MACE-MPA-0 (machine-learned potential) run on NiPS in P21/c finished: V/N = 14.7 Å³/atom [measured: NiPS (P213): volume = 14.16 Å³/atom (diffraction)]
r2SCAN run on RbCaVCl6 in P312 finished: V/N = 31.1 Å³/atom